U3Fe2Si7 (Cmmm): theory against experiment

### Volume
| source | value | notes |
|---|---|---|
| DFT (PBE) | 16.22 Å³/atom | calculated |
| DFT (r2SCAN) | 16.44 Å³/atom | calculated |
| experiment | 16.44 Å³/atom | diffraction |

### Density
| source | value | notes |
|---|---|---|
| DFT (PBE) | 8.72 g/cm³ | calculated |
| DFT (r2SCAN) | 8.6 g/cm³ | calculated |
| experiment | 8.6 g/cm³ | X-ray density, X-ray diffraction |